Calculated properties

Compound & Symmetry & Case & Method & Remark & Result & lab value \\
\hline
Hf2VN3 & P-3m1 & - & r2SCAN & doubtful & formation energy -1.61 eV per atom & - \\
tetragonal ordered Fe3Ga0.2Al0.8 & P4/mmm, #123 & - & PBEsol+DMFT & - & largest paramagnetic-state d-shell local moment at long times 1.751 Bohr magnetons; maximum short-time (τ = 0) d-shell moment 2.307 Bohr magnetons & - \\
ZrSeTe & - & As on the Se site (As_Se) in a sheet, substituted fraction x = 1/12 & r2SCAN & - & calculated gap between the highest occupied and lowest unoccupied levels 0.000 eV & - \\
tetragonal AgTaN2 & I-42d, #122 & - & PBEsol & - & density 9.107 g/cm3; mean NN distance 2.035 angstrom; lattice parameter a 4.978 angstrom; cell length c 9.325 angstrom; mean interatomic distance between silver and its 4 nearest neighbouring atoms 2.307 angstrom & - \\
monoclinic Ti2CrTa3C6 & C2/m, #12 & neutral Cr-on-Ta antisite defect (Cr_Ta) (site 1 of 2), 24-atom host supercell & HSE06 & - & average DOS within approximately ±0.4 eV of the Fermi level 0.151 states/eV per atom; spin polarization near E_F -17.74 %; total spin magnetic moment of the cell 7.449 Bohr magnetons; largest local magnetic moment (spin contribution) 2.423 Bohr magnetons & - \\
hexagonal CaBSi (11-20) surface & P-6m2, #187 & 10.6 Å thick & WC & - & WF 3.37 eV & - \\
CuBC4N4 & P-43m & Sb substituting for C, 1 in 16 & PBEsol+U & - & calculated largest eigenvalue gap in the neighborhood of the Fermi level 1.153 eV; calculated gap between the highest occupied and lowest unoccupied levels 0.310 eV & - \\
tetragonal ordered Hf0.5Zr0.5Ga (001) surface & I-4m2, #119 & 10.1 Å thick & HSE06 & doubtful: it includes the strain energy of another functional's geometry & specific surface energy 1.59 J/m2 & - \\
orthorhombic In3GaP3As & Amm2, #38 & - & DD-r²SCANH & - & calculated largest eigenvalue gap in the neighborhood of the Fermi level 1.292 eV; calculated gap between the highest occupied and lowest unoccupied levels 1.292 eV & - \\
tetragonal Sc3BiTe2 & I4/mmm, #139 & - & PBEsol & - & atomic volume 25.0 Å^3/atom & - \\
cubic ScNi2In & Fm-3m, #225 & Ta on the Sc site (Ta_Sc), substituted fraction x = 1/8 & r2SCAN & - & average DOS within approximately ±0.4 eV of the Fermi level 0.645 states/eV per atom & - \\
orthorhombic VAlF5 (001) surface & Immm, #71 & 3.8 Å thick & r²SCAN+D3(BJ)-ATM & doubtful: it includes the strain energy of another functional's geometry & specific surface energy 1.27 J/m2 & - \\
ilmenite-type calcium metastannate & - & Sr on the Ca site (Sr_Ca), substituted fraction x = 1/6 & HSE06 & - & calculated largest eigenvalue gap in the neighborhood of the Fermi level 4.730 eV; calculated gap between the highest occupied and lowest unoccupied levels 4.730 eV & undoped CaSnO3 (R-3): band gap 4.4 eV (powder, optical absorption) \\
Ti7Rh & Immm & (100) surface, 7.7 Å film & PBEsol & - & specific surface energy 2.15 J/m2 & - \\
orthorhombic LaAu2 (110) surface & Imma, #74 & 3.9 Å thick & r2SCAN & - & mean NN distance 2.877 angstrom; vertical distance between the film's topmost and bottommost nuclei 3.231 angstrom; shortest interatomic distance d_min 2.859 angstrom & - \\
monoclinic Cs2Ga2As2O (110) surface & C2/m, #12 & 11.4 Å thick & HSE06 & - & mean NN distance 2.414 angstrom; vertical distance between the film's topmost and bottommost nuclei 11.30 angstrom; shortest interatomic distance d_min 1.819 angstrom & - \\